DFT results

Task: estimate the TM result for TiAl2 (P6/mmm).
Answer: near-Fermi-level density of states (DOS, window half-width ≈ 0.2 eV) 0.970 states/eV per atom and average Fermi velocity 2.626 10⁵ m/s

Task: estimate the r²SCAN+D3(BJ) result for monoclinic silicon monoarsenide (at p = 3 GPa).
Answer: calculated energy gap 0.79 eV
As measured, SiAs (C2/m) at ambient pressure has a band gap of 1.45 eV (powder, diffuse reflectance).

Task: estimate the HSE06 result for cadmium carbodiimide (I4̄2d, No. 122) ((100)-plane biaxial strain: +1.5%) (remark: without LO-TO splitting).
Answer: highest Γ-point phonon frequency 2094 cm^-1

Q: What does TPSS give for Ge4RuP4 (P1) (-3% biaxial strain in the (001) plane)?
A: The calculated Eg (direct) is 1.327 eV.

Q: What does OFR2 give for Ni2CuIn (P4/mmm)?
A: The formation energy from the elements is -0.08 eV per atom.

Task: estimate the HSE06 result for V₂WIn (P4/mmm, No. 123).
Answer: cell volume per atom 15.8 A^3/atom

Q: What does HSE06 give for c-Zr3N4 (I-43d) (-2% biaxial strain in the (001) plane)?
A: The cell volume per atom is 10.6 A^3/atom.
As measured, unstrained Zr3N4 (I-43d) has a volume of 10.94 Å³/atom (diffraction).

Q: What does MACE-MPA-0 (machine-learned potential) give for Nb₈Cu₂AlIn (P422, No. 89)?
A: The polycrystalline shear modulus in the Voigt-Reuss-Hill approximation is 33.69 GPa, the aggregate Young's modulus Y (VRH) is 94.42 GPa, the ω_max(Γ) of the simulation cell is 323.0 cm^-1, the mixing energy relative to Nb₄CuIn and Nb₄CuAl in the I422 structure is -8.814 meV/atom, the ν_VRH is 0.401 and the longitudinal sound velocity vl (polycrystalline) is 5.053 km/s.

Q: What does PET-OMat-S (machine-learned potential) give for Sc₃AsS₂ (P3̄m1, No. 164)?
A: The lowest optical phonon frequency at Γ (imaginary shown as negative) is 129.8 cm^-1.

Task: estimate the MACE-MPA-0+D3(BJ) (machine-learned potential) result for CsKRb₂Mg₄P₄ (I4mm, No. 107) (+2% biaxial strain in (100), no Poisson relaxation).
Answer: E_strained − E_unstrained 5.231 meV/atom and direction-averaged in-plane stress σip (positive for tension) 1.530 GPa

Task: estimate the LDA result for SnHgS₂ (P3̄m1, No. 164) (remark: doubtful: the gap is so narrow that the bands may be crossed or inverted).
Answer: calculated energy gap 0.02 eV

Task: estimate the LAK result for Al₃GaS₄Se₂ (Cm, No. 8).
Answer: calculated energy gap 3.22 eV